DFT results

Ca4GeP (P4/mmm, tetragonal); PBEsol; volume 27.7 Å³ per atom
Ca3SnSe4 (P4/mmm), -0.8% biaxial strain in the (001) plane; CHGNet 0.3.0 (machine-learned potential); volume 26.9 Å³ per atom
magnesium gold gallium selenide (Mg2AuGaSe4) (I-42m, tetragonal), P = 8 GPa; PBEsol+SOC; volume 22.4 Å³ per atom
NBrCl (P-1, triclinic); HSE06+D3; volume 29.8 Å³ per atom
SnTe2 (Pnnm); r2SCAN+SOC; volume 36.1 Å³ per atom
La2Ag6AlGa3 (P-6m2); vdW-DF-cx; volume 20.3 Å³ per atom
Mo-Ni-Ga compound MoNi2Ga (P4/mmm, tetragonal); MACE-MPA-0 (machine-learned potential); volume 12.7 Å³ per atom
La-Ru-Au compound La4RuAu (Cmmm, orthorhombic); r2SCAN; volume 35.3 Å³ per atom
TiNbRu3Al (Amm2); PET-MAD-S 1.6 (machine-learned potential); volume 14.7 Å³ per atom
cesium calcium lanthanum iodide (CsCaLaI6) (P312, trigonal); PBEsol; volume 51.7 Å³ per atom
Mg-Ti-Au-Zn compound MgTiAuZn (F-43m, cubic); PBEsol+SOC; volume 16.1 Å³ per atom
HfSi (Cmcm); r2SCAN; volume 16.9 Å³ per atom [experiment: HfSi (Pnma): volume = 16.97 Å³/atom (diffraction)]
ordered Mo0.75W0.25 (Fm-3m, cubic); SOGGA; volume 15.4 Å³ per atom
Pt-Ni compound PtNi5 (P-6m2, hexagonal); HSE06 (remark: doubtful: the cell isn't fully relaxed); volume 12.4 Å³ per atom
Cu2GeSSe2 (Cmc2_1, orthorhombic), biaxial ε_∥ = -1.2%, (010) plane; PBEsol; volume 19.7 Å³ per atom
TiCo2Pt (P4/mmm); SevenNet-l3i5 (machine-learned potential); volume 13.1 Å³ per atom
cesium sodium indium hydride (Cs2NaInH6) (Fm-3m, cubic), P = 3 GPa; PBEsol+D3(BJ)-ATM; volume 14.5 Å³ per atom
Ir-Ni compound Ir5Ni (P4/mmm, tetragonal), biaxial ε_∥ = +1%, (110) plane; HSE12; volume 13.5 Å³ per atom
Zn6S3Se2Te (P3m1, trigonal), biaxial ε_∥ = -0.75%, (0001) plane; r2SCAN; volume 21.8 Å³ per atom
Nb4WCN4 (P-6m2, hexagonal); HSE06; volume 10.6 Å³ per atom
molybdenum gold carbide (Mo2AuC) (R3m, rhombohedral); r2SCAN; volume 13.8 Å³ per atom
TiCo2In (Fm-3m); LDA; volume 13.0 Å³ per atom
Lu-Ir compound LuIr (P6_3/mmc, hexagonal); r2SCAN; volume 21.5 Å³ per atom [experiment: LuIr (Pm-3m): volume = 18.46 Å³/atom (diffraction)]
Tl2SnPbS3 (Cm); r2SCAN+rVV10+SOC; volume 26.9 Å³ per atom